compound	space group	system	measured	theory	remark	highest phonon wavenumber at q = 0 (without LO–TO splitting) [1/cm]
W4TaMo	Cmmm	-	-	HSE06	without LO-TO splitting	254
SiO2	Pna21	-	SiO2 (rutile (stishovite), P42/mnm): highest zone-centre phonon = 967 cm⁻¹ (Raman scattering)	PET-OMAD-S (machine-learned potential)	without LO-TO splitting	1165
ZnAg2SiS2Te2	Fmm2	-	-	r2SCAN	without LO-TO splitting	431
GaNi2Pt	P4/mmm	-	-	PET-OMat-S (machine-learned potential)	without LO-TO splitting	242
2H-CuAlO2	P63/mmc	at 8 GPa	CuAlO2 (delafossite, R-3m) at ambient pressure: highest zone-centre phonon = 767 cm⁻¹ (powder, Raman spectroscopy)	PBEsol	without LO-TO splitting	871
AgAuCl6	R-3	(0001)-plane biaxial strain: -1.5%, cell clamped out of plane	-	HSE06	without LO-TO splitting	332
Tl2PbI4	C2/m	-	-	HSE06	without LO-TO splitting	96
metacinnabar (mercury(II) sulfide)	-	ε_biax = +2% in the (001) plane	HgS (F-43m): highest zone-centre phonon = 177 cm⁻¹ (film, optical spectra)	PBEsol	without LO-TO splitting	173
NaLaTe2	R-3m	-	-	PBEsol+D3(BJ)	without LO-TO splitting	167
VRbBr6	C2/m	-	-	r2SCAN	without LO-TO splitting	240
NiPdGeSi	Pmn2_1	-	-	PBEsol	without LO-TO splitting	420
ilmenite-type zinc metasilicate	R-3	external pressure of 5 GPa	-	PBEsol	without LO-TO splitting	787
CdMgK2P2	P-4m2	-	-	PET-OMAD-S (machine-learned potential)	without LO-TO splitting	295
Pb2CdAs2	R-3m	using the CdSn2As2 cell parameters	-	rVV10	without LO-TO splitting	160
MnCo	Pm-3m	-	-	PBEsol	without LO-TO splitting	276
AuK5O2Te	P4/mmm	-	-	HSE06	without LO-TO splitting	597
Bi2SnGa4Se	I-42m	-	-	SevenNet-l3i5+D3(BJ) (machine-learned potential)	without LO-TO splitting	203
InSc2LaN4	Pmmm	-	-	PBEsol	without LO-TO splitting	598
WZn2CaAs4	I-42m	-	-	HSE06	without LO-TO splitting	271
CdBaF4	Cmcm	-	-	PBEsol	without LO-TO splitting	525
Pd3Mg2Sb	P-3m1	-	-	r2SCAN	without LO-TO splitting	257
Al2VHf	P4/mmm	-	-	MACE-MPA-0 (machine-learned potential)	without LO-TO splitting	307
Ir3Cr	Pm-3m	-	-	PBEsol	without LO-TO splitting	187
GaCuNiLa	R3m	-	-	MACE-MPA-0 (machine-learned potential)	without LO-TO splitting	203
Zr2VS3Se3	P3m1	-	-	rVV10	without LO-TO splitting	336
Pb5Sn3Rh4	P-43m	uniaxial strain ∥ [110]: +2.4%, transverse dimensions constant	-	SevenNet-l3i5 (machine-learned potential)	without LO-TO splitting	121
AuSn2Sb	R-3m	-	-	HSE06	without LO-TO splitting	122
TiAs2O6F2	P-3	-	-	r2SCAN+D3(BJ)	without LO-TO splitting	965
ScLa3S6	P3m1	-	-	PBEsol	without LO-TO splitting	342
BiScO3	R-3	external pressure of 2 GPa	-	r2SCAN	without LO-TO splitting	584
GaAu3La2	Pmm2	using the Sr2Au3Ga cell parameters	-	PBEsol	without LO-TO splitting	200
MoPd4	I4/m	+3% biaxial strain in the (001) plane	-	HSE06	without LO-TO splitting	212